Simulation summary

spinel Mg2GeO4 by r2SCAN+U → energy of the cheapest swap of two unlike atoms 2.57 eV
Al2GeI8 (#12) by r2SCAN+rVV10 → shear modulus 5 GPa, Young's modulus 14 GPa
(0001) TlDyS2 surface (#166) by r2SCAN+rVV10 → surface energy 0.33 J/m2
(100) Ni3CuO surface (#221) by DFT-r2SCAN → adsorption energy of whole N2 in r2SCAN -1.18 eV
B2 RuGa (#221), compare: mixture by BEEF-vdW against the same mixture relaxed again → energy in BEEF-vdW above the mixture of its competing phases 5 meV per atom
Cu15Ge4 (I-43d) by DFT-PBEsol → bulk modulus 153 GPa
TiS2 (#166) by HSE06+D3 → formation energy -1.43 eV/atom [observed: TiS2 (P-3m1): formation enthalpy -407 kJ/mol (powder, thermochemical tables of Kubaschewski et al.)]
Nb3Te2 (#139) by optB86b-vdW → magnetic moment 0.00 μB/atom
Tl2Mn2O7 (#227) by DFT-r2SCAN → formation energy -1.48 eV/atom
alpha-GeSe by rev-vdW-DF2 → formation energy -0.25 eV/atom [observed: formation enthalpy -50.3 kJ/mol (298.15 K)]
Mn3Nb6O11 (#164) by DFT-r2SCAN → volume 12.2 Å³/atom
Ba6As3O2 (#139) by r2SCAN+rVV10 → magnetic moment 0.00 μB/atom
δ-Pd2Al3 (#164) by DFT-r2SCAN → density 6.14 g/cm³, energy above competing phases -43 meV/atom, cohesive energy 4.60 eV/atom, states at Fermi level 0.22 per eV per atom [observed: density 6.132 g/cm³ (X-ray)]
(101) TmPtGa surface (#62) by RPBE (remark: on (101), next to Ga and Tm) → barrier to splitting gaseous N2 in RPBE 1.47 eV, barrier to splitting adsorbed N2 in RPBE 1.72 eV, transition-state energy for splitting N2 in RPBE 1.474 eV
CaRh4Zn8 (#139), non-spin-polarized by DFT-r2SCAN → volume 15.5 Å³/atom
ErFe8Al4 (I4/mmm) by DFT-r2SCAN → density 6.64 g/cm³, energy above competing phases 70 meV/atom, states at Fermi level 0.59 per eV per atom